Calculated properties

Formula; Symmetry; Case; Functional; Remark; Result; experiment
Al2NbO8Ta; Cm, #8; neutral vacancy on the aluminum sublattice (VAl) (site 1 of 2), 36-atom supercell; r2SCAN0; doubtful; calculated widest gap near the Fermi level 3.294 eV; -
CuCNS; P63mc; Ni substituting for Cu, 1 in 8; hybrid DFT (HSE06); doubtful; calculated widest gap near the Fermi level 1.280 eV; undoped CuCNS (P63mc): band gap = 3.6 eV
CuSe2Y; P21/c, #14; strontium dopant on an yttrium site (SrY), 1 in every 8 substituted; hybrid DFT (HSE06); -; "calculated widest gap near the Fermi level 1.796 eV; calculated gap between filled and empty levels 0.000 eV"; -
Mg2Cd3SSe4; Cm; neutral S interstitial, 30-atom cell; MN12-SX; -; "calculated widest gap near the Fermi level 2.105 eV; calculated gap between filled and empty levels 2.105 eV"; -
In3Ga3AlSb7; P1; -; hybrid DFT (HSE06); -; "calculated widest gap near the Fermi level 0.653 eV; calculated gap between filled and empty levels 0.653 eV"; -
MgS5SeZn5; Cm, #8; neutral magnesium-on-zinc antisite defect (MgZn) (site 3 of 5), 36-atom supercell; DD-r2SCANH; -; "calculated widest gap near the Fermi level 3.658 eV; calculated gap between filled and empty levels 3.658 eV"; -
MgCd4Hg3S8; P3m1; neutral Cd vacancy (site 4 of 4), 48-atom cell; DFT-PBEsol; doubtful: the moment doesn't fit the electron count, so bands are partly filled on this k-mesh; "calculated widest gap near the Fermi level 0.225 eV; calculated gap between filled and empty levels 0.000 eV"; -
M'-LuTaO4; P2/c; Ce substituting for Lu, 1 in 4; HISS; doubtful; calculated widest gap near the Fermi level 3.837 eV; -
ScAgTe2; R3m; neutral Te vacancy (4-fold site), 28-atom cell; GW (G0W0 from HSE06); -; "calculated widest gap near the Fermi level 1.595 eV; calculated gap between filled and empty levels 1.595 eV"; -
Al3N4Sc; P3m1, #156; silicon dopant on an aluminum site (SiAl) (site 4 of 6), 1 in every 18 substituted; hybrid DFT (HSE06); -; "calculated widest gap near the Fermi level 3.408 eV; calculated gap between filled and empty levels 0.000 eV; net spin moment of the cell 1 μB; largest spin moment on one atom 0.125 μB"; -
monoclinic WO3; P21/c; Se substituting for W (site 2 of 2), 1 in 8; DFT-PBEsol; doubtful: the cell isn't fully relaxed; "calculated widest gap near the Fermi level 0.952 eV; calculated gap between filled and empty levels 0.952 eV"; WO3 (P21/c): band gap = 2.8 eV (n-type)
Na2Pd3O4; Immm; Fe substituting for Pd (site 2 of 2), 1 in 12; DFT (r2SCAN); -; "calculated widest gap near the Fermi level 0.558 eV; calculated gap between filled and empty levels 0.558 eV"; -
MgSSeZn; P63mc, #186; neutral magnesium-on-zinc antisite defect (MgZn), 32-atom supercell; optB88-vdW; -; "calculated widest gap near the Fermi level 2.271 eV; calculated gap between filled and empty levels 2.271 eV"; -
K2Li4AsSb; Pmm2; Cs substituting for K (site 2 of 2), 1 in 8; SG4; -; "calculated widest gap near the Fermi level 0.611 eV; calculated gap between filled and empty levels 0.611 eV"; -
zinkosite (zinc sulfate); -; arsenic dopant on an oxygen site (AsO) (site 2 of 3), doped with 6.25% arsenic; hybrid DFT (HSE06); doubtful; calculated widest gap near the Fermi level 2.140 eV; -
Al3Ga4N7; Cm, #8; indium dopant on a gallium site (InGa) (site 4 of 4), 1 in every 8 substituted; GAM; -; "calculated widest gap near the Fermi level 2.555 eV; calculated gap between filled and empty levels 2.555 eV"; -
AgS2Y; P2/m, #10; cadmium dopant on a silver site (CdAg), 1 in every 8 substituted; hybrid DFT (HSE06); -; "calculated widest gap near the Fermi level 2.701 eV; calculated gap between filled and empty levels 0.000 eV"; -
BeFr2Se2; Ibam, #72; -; DFT (r2SCAN); -; "calculated widest gap near the Fermi level 2.442 eV; calculated gap between filled and empty levels 2.442 eV"; -
tetradymite (Bi2STe2); R-3m, #166; -; HSE06+D3(BJ); -; "calculated widest gap near the Fermi level 0.754 eV; calculated gap between filled and empty levels 0.754 eV"; band gap = 0.22 eV (polycrystal, from the Seebeck coefficient against temperature)
Ag2MgS4Sn; P-42m, #111; lead dopant on a silver site (PbAg), 1 in every 8 substituted; DFT (r2SCAN); -; "calculated widest gap near the Fermi level 0.760 eV; calculated gap between filled and empty levels 0.000 eV"; -
Ta2PTe7I2; P1; far pair; rVV10; -; "calculated widest gap near the Fermi level 0.213 eV; calculated gap between filled and empty levels 0.103 eV"; -
PS3Sr; P21/c, #14; tin dopant on a phosphorus site (SnP), doped with 12.5% tin; DD-PBE0; -; "calculated widest gap near the Fermi level 2.759 eV; calculated gap between filled and empty levels 1.587 eV; net spin moment of the cell 1 μB; largest spin moment on one atom 0.114 μB"; -
Au2ORb4; P-1, #2; -; HISS; -; "calculated widest gap near the Fermi level 1.552 eV; calculated gap between filled and empty levels 1.552 eV"; -
LaYO3; Imma; Ca substituting for La, 1 in 6; hybrid DFT (HSE06); -; "calculated widest gap near the Fermi level 3.610 eV; calculated gap between filled and empty levels 1.230 eV; net spin moment of the cell 1 μB; largest spin moment on one atom 0.679 μB"; -
LaHS2; P21/m; -; DFT-PBEsol; -; "calculated widest gap near the Fermi level 2.255 eV; calculated gap between filled and empty levels 2.255 eV"; -
rhombohedral bismuth telluride; -; -; DFT-PBEsol; -; "calculated widest gap near the Fermi level 0.243 eV; calculated gap between filled and empty levels 0.243 eV"; band gap = 0.13 eV (tetradymite-type, 300 K)
Ba4Ta2O9; P63/m; -; GW (G0W0 from r2SCAN); -; "calculated widest gap near the Fermi level 5.654 eV; calculated gap between filled and empty levels 5.654 eV"; -
tetragonal barium titanate; -; hafnium dopant on a titanium site (HfTi), doped with 12.5% hafnium; hybrid DFT (HSE06); -; "calculated widest gap near the Fermi level 3.481 eV; calculated gap between filled and empty levels 3.481 eV"; BaTiO3 (P4mm): band gap = 3.3 eV (n-type)
Ga4Al2P3Sb3; Cm; -; DD-r2SCANH+SOC; -; "calculated widest gap near the Fermi level 1.165 eV; calculated gap between filled and empty levels 1.165 eV"; -
PbPdTi; F-43m, #216; aluminum dopant on a lead site (AlPb), 1 in every 8 substituted; DFT (r2SCAN); doubtful; calculated widest gap near the Fermi level 0.405 eV; -
LiRhSnZr; F-43m, #216; palladium dopant on a rhodium site (PdRh), 1 in every 8 substituted; WC; -; "calculated widest gap near the Fermi level 1.195 eV; calculated gap between filled and empty levels 0.000 eV"; -
Li2Na2P2Sr; R-3m, #166; -; DD-r2SCANH; -; "calculated widest gap near the Fermi level 2.277 eV; calculated gap between filled and empty levels 2.277 eV"; -